Crystal	Symmetry	Case	Functional	Remark	Highest zone-center phonon [cm-1]	observed
CsKRb2Li4Te4	I4mm	(001) in-plane biaxial strain of +1.5%	DFT-PBEsol	without LO-TO splitting	313	-
dinickel germanide	P63/mmc	(11-20) in-plane biaxial strain of -0.5%	DFT (r2SCAN)	without LO-TO splitting	299	-
Zn5Cu4	I4/mmm	at 16 GPa	hybrid DFT (HSE06)	without LO-TO splitting	237	-
SrYAl4	F-43m	(110) in-plane biaxial strain of +1%	DFT-PBEsol	without LO-TO splitting	346	-
Sr3AsBr3	Pm-3m	lattice parameters set to Sr3SbBr3 values	PET-MAD-S 1.6 (machine-learned potential)	without LO-TO splitting	129	-
Ba2STe	P4/mmm	-	DFT (r2SCAN)	without LO-TO splitting	134	-
MoWAl4	Cmmm	-	DFT (r2SCAN)	without LO-TO splitting	341	-
IrCuGa4	P4/mmm	-	PET-OMAD-S (machine-learned potential)	without LO-TO splitting	213	-
SrCaMgPAs	Cmc21	under 0.5 GPa pressure	hybrid DFT (HSE06)	without LO-TO splitting	341	-
Zn5S2SeTe2	R3m	+1.5% strain applied along the [1-100] axis	hybrid DFT (HSE06)	without LO-TO splitting	324	-
cupric oxide	P42/mmc	-2.4% [100] uniaxial strain, lateral dimensions fixed	hybrid DFT (HSE06)	without LO-TO splitting	538	unstrained CuO (monoclinic tenorite, C2/c): highest zone-centre phonon = 633.5 cm⁻¹ (powder, in situ Raman)
CdSnZn2Te4	I-4	+0.75% uniaxial strain along [001]	DFT-PBEsol	without LO-TO splitting	178	-